Computed values

* CuO in P42/mmc: DFT (r2SCAN) lowest Γ-point phonon frequency excluding acoustic modes (imaginary reported as negative) 177.4 1/cm
* CaAu4ZnIn in I-4m2: hybrid DFT (HSE06) lowest Γ-point phonon frequency excluding acoustic modes (imaginary reported as negative) 24.04 1/cm
* rocksaline MgMoN2, +4.5% biaxial strain parallel to (10-10): PET-OMAD-S (machine-learned potential) cell volume per atom 10.3 Å³ per atom; vs lab value: unstrained MgMoN2 (P63/mmc): volume 9.68 Å³/atom (298 K, diffraction)
* NbCdI4 in C2/m, monoclinic: optB88-vdW electronic density of states near the Fermi level (within about 0.2 eV) 0.758 states/eV per atom
* Ti4N2PSe in P-6m2: DFT-LDA cell volume per atom 12.0 Å³ per atom
* Fe5Sn in P-3m1: SOGGA11 magnetization M 1.94 Bohr magnetons per atom
* Zr2Ir2BiSb in P-4m2, tetragonal: DFT (PBEsol) bulk modulus B_0 156 GPa
* SrRhZn in P4/nmm: DFT (PBEsol) bulk modulus B_0 50 GPa
* InSn in P63/mmc, hexagonal: MACE-MPA-0 (machine-learned potential) (remark: doubtful: it relaxed to a cell whose proportions differ from the given one's by over 8%) cell volume per atom 29.7 Å³ per atom
* Ti2MoRu in Fm-3m: DFT (r2SCAN) (remark: without LO-TO splitting) ω_max(Γ) 271 1/cm
* Mg2Zr2Al in I4/mmm, tetragonal: DFT (r2SCAN) cell volume per atom 21.1 Å³ per atom
* aluminum monoxycarbide in R-3m, rhombohedral, +3% biaxial strain parallel to (11-20): DFT (PBEsol) lowest Γ-point phonon frequency excluding acoustic modes (imaginary reported as negative) 131.5 1/cm
* Ca2SnSiAs4 in I-4, tetragonal: DFT (PBEsol) lowest Γ-point phonon frequency excluding acoustic modes (imaginary reported as negative) 36.64 1/cm
* CaPdAlSi2 in I-4m2, +1.2% biaxial strain in the (100) plane: SevenNet-l3i5 (machine-learned potential) (remark: without LO-TO splitting) ω_max(Γ) 398 1/cm
* 1T-MoTe2 in P-3m1, on the lattice of VTe2: hybrid DFT (HSE06) computed E_gap 0.00 eV; vs lab value: unstrained MoTe2 (2H): band gap 1.0 eV (approximate value)
* NaIF2 in P63/mmc, hexagonal: hybrid DFT (HSE06) computed E_gap 1.86 eV
* La2InCd in P4/mmm, tetragonal: PET-MAD-S 1.6 (machine-learned potential) bulk modulus B_0 45 GPa
* BaSr2CaPt in P4/mmm, tetragonal: hybrid DFT (HSE06) electronic density of states near the Fermi level (within about 0.2 eV) 0.643 states/eV per atom
* Na4H2O2BrCl in Pm, monoclinic: DFT (r2SCAN) highest Γ-point phonon frequency of the simulation cell 3772 1/cm, ΔE_mix vs. P21/m Na2HOCl and P21/m Na2HOBr 3.329 meV per atom
* BaSrHgP2 in Cmc21, orthorhombic: DFT (r2SCAN) formation enthalpy -1.03 eV/atom
* Nb2Ru in I4/mcm, tetragonal: hybrid DFT (HSE06) formation enthalpy -0.15 eV/atom
* In4BAs5 in R3m, rhombohedral: DFT (PBEsol) bulk modulus B_0 61 GPa
* Zr4S3SeTe4 in P3m1, trigonal: DFT-LDA (remark: doubtful: it includes the strain energy of another functional's geometry) formation enthalpy -1.20 eV/atom
* LiNiAl2 in Fm-3m: DFT (r2SCAN) mass density 3.994 g/cm³, average distance from each atom to its closest neighbor 2.528 Å, a-axis lattice constant 5.837 Å, ⟨d⟩ from the Ni site to its 8 NNs 2.528 Å